First-principles data

compound & symmetry & system & method & remark & result & experiment \\
\hline
LiScBr4 & P2/m & - & optB88-vdW & without LO-TO splitting & ω$_{max}$(Γ) 324 cm^-1 & - \\
ScNbO4 & I41/a & on the lattice of LuNbO4 & HSE06 & - & calculated lowest direct band-gap energy E$_{dir}$ 5.123 eV & unstrained ScNbO4 (monoclinic wolframite-type, P2/c): band gap = 4.8 eV (powder, UV-vis diffuse reflectance) \\
tetragonal Fe$_2$As (diiron arsenide) & P4/nmm, no. 129 & - & N12 & doubtful: it relaxed to a cell whose proportions differ from the given one's by over 8% & magnetic moment per atom 0.9 μ_B/atom & - \\
rhombohedral In$_4$Al$_3$P$_4$Bi$_3$ & R3m, no. 160 & at the lattice parameters of In$_4$Al$_3$P$_4$Sb$_3$ & r2SCAN & - & average nearest-neighbor distance 2.515 Å; ⟨d⟩ from the Bi site to its 4 NNs 2.720 Å & - \\